CsCuF4 in No. 189 by HSE06 → atomic volume 17 A^3/atom
La3MnP3Se in No. 160 by r2SCAN → atomic volume 27 A^3/atom
LaGdAl2O6 in No. 31 by r2SCAN → atomic volume 11 A^3/atom
LiBeH3 in No. 15 by r2SCAN → atomic volume 8 A^3/atom; vs measured: LiBeH3 (Pnma): volume 6.30 Å³/atom (diffraction)
Rb2NaTlF6 in No. 225 by HSE06 → atomic volume 17 A^3/atom
Hg2PtSe2 in No. 55 by r²SCAN+rVV10 → atomic volume 22 A^3/atom
BiTe2Br4 in No. 2 by r²SCAN+D4 → atomic volume 36 A^3/atom
TbCuAs2 in No. 129 by r2SCAN → atomic volume 19 A^3/atom; vs measured: volume 18.83 Å³/atom (293 K, diffraction)
Ra2AcBiO6 in No. 12 by r2SCAN → atomic volume 18 A^3/atom
Pd3Pt3In2Ge in No. 189 by r2SCAN → atomic volume 16 A^3/atom
U3Pt3Ga8 in No. 71 by PBEsol → atomic volume 18 A^3/atom
NaAu2Sn in No. 63 by r2SCAN → atomic volume 22 A^3/atom
BaMnRuP2 in No. 123 by r2SCAN → atomic volume 21 A^3/atom
CoCl2·2H2O in No. 12 by r2SCAN → atomic volume 12 A^3/atom; vs measured: volume 12.24 Å³/atom (298 K, diffraction)
Na5Fe4O8 in No. 1 by r2SCAN → atomic volume 13 A^3/atom
Ni5O6 in No. 8 by r²SCAN+U → atomic volume 10 A^3/atom